compound & symmetry & case & expt. & functional & remark & result \\
\hline
Cs2KScV2O8 & P3m1, trigonal & - & - & DFT-PBE & - & volume per atom 17.9 Å³ per atom \\
TiSn2S3Se3 & P3m1, trigonal & - & - & DFT (LDA) & - & E_form -0.67 eV per atom \\
rock-salt tin antimonide & - & magnesium dopant on a tin site, 1 of 16 replaced & - & optB88-vdW & doubtful: it includes the strain energy of another functional's geometry & substitutional energy -0.33 eV \\
ReCoB & - & (100) film, about 8 Å thick, with Pt for the outermost Co & - & DFT (LDA) & - & calculated Eg 0.00 eV \\
rutile germanium oxide (001) surface & P42/mnm, tetragonal & film thickness 4.3 Å & - & revTPSS & - & IP 6.91 eV \\
MgZr2O5 (001) surface & Cmcm, orthorhombic & film thickness 5.2 Å & - & PBE+rVV10L & - & IP 5.45 eV \\
iron palladium (11-20) surface & R-3m, rhombohedral & film thickness 6.7 Å & - & MACE-MPA-0 (machine-learned potential) & - & surface energy per unit area 1.66 J/m^2 \\
hcp nickel (0001) surface & - & film thickness 11.9 Å & - & DFT-PBE & - & magnetization M 0.64 μB/atom \\
FeCoPtNi & Cm, monoclinic & - & - & DFT-PBE & doubtful: it includes the strain energy of another functional's geometry & alloy formation enthalpy from the Pmm2 parent compounds FePt2Ni and FeCo2Ni -15.95 meV per atom \\
SnSSe & Cm, monoclinic & tellurium dopant on a selenium site (site 1 of 3), 1 of 9 replaced & SnSSe (alloy, P-3m1): band gap = 1.59 eV (nanostructure, diffuse reflectance) & DFT-HSE06 & - & calculated max. energy gap near EF 1.508 eV; calculated E_LUMO − E_HOMO 1.508 eV \\
NiTeSe & P3m1, trigonal & neutral missing tellurium atom, 27-atom supercell, elemental reference states & - & rev-vdW-DF2 & - & E_f 1.43 eV \\
ordered GaP0.4As0.6 & Cm, monoclinic & selenium dopant on an arsenic site (site 2 of 3), 1 of 9 replaced & - & DFT-PBE & doubtful & substitutional energy 0.26 eV \\
ordered In0.5Ga0.5Se0.5Te0.5 & P3m1, trigonal & - & - & PBE+D3(BJ) & - & hole effective mass (harmonic mean over directions) 0.098 mₑ; Voigt–Reuss–Hill shear modulus 16.72 GPa; modulus of elasticity (Hill average) 41.76 GPa; elastic stiffness c11 67.99 GPa; elastic stiffness c12 21.16 GPa \\
EuB6 & Pm-3m & - & - & r²SCAN+rVV10 & - & calculated Eg 0.00 eV \\
tungsten mononitride & P3m1, trigonal & carbon dopant on a nitrogen site, doped at 1 in 18, biaxially strained by +1.2% in the (0001) plane & - & DFT-PBE & - & DOS within ~0.4 eV of EF 0.514 states/eV per atom \\
ordered Hf0.25Zr0.75O2 & P1, triclinic & neutral hafnium-on-zirconium antisite defect (site 3 of 3), 36-atom supercell, elemental reference states & - & vdW-DF-C09 & doubtful: it includes the strain energy of another functional's geometry & E_f -0.16 eV \\
ordered NiGe0.5Si0.5 & Pmc21, orthorhombic & - & - & DFT-PBE & - & unit-cell edge length a 3.450 Å; unit-cell edge length b 5.733 Å; lattice constant c 5.249 Å; mass per unit volume 6.978 g cm⁻³; average nearest-neighbour interatomic distance 2.317 Å; shortest interatomic distance d_min 2.289 Å \\
Ti2CoNiSi2 (100) surface & Pmn21, orthorhombic & film thickness 7.3 Å & - & DFT-PBE & - & surface energy per unit area 2.57 J/m^2 \\
scheelite hafnium germanate (001) surface & - & film thickness 7.8 Å & - & DFT-PBE & - & IP 7.49 eV \\
Al2GaNP2 (11-20) surface & P3m1, trigonal & film thickness 5.5 Å & - & HSE03 & - & calculated minimum direct band gap 1.379 eV \\
Tl2ZnI4 & P21, monoclinic & - & - & SCAN & doubtful: it includes the strain energy of another functional's geometry & E_form -0.82 eV per atom \\
SbTe2I & Pmma, orthorhombic & neutral missing iodine atom, 32-atom supercell, elemental reference states & - & DFT-PBEsol & doubtful & E_f 1.52 eV \\
Cd2SeSO8 & Pm, monoclinic & bismuth dopant on a cadmium site (site 2 of 2), 1 of 4 replaced & - & PBE+D3(BJ) & doubtful: it includes the strain energy of another functional's geometry & substitutional energy 1.29 eV \\
La2Pd4CdPb (10-10) surface & P-3m1, trigonal & film thickness 12.1 Å & - & PET-MAD-S 1.6 (machine-learned potential) & - & surface energy per unit area 1.29 J/m^2 \\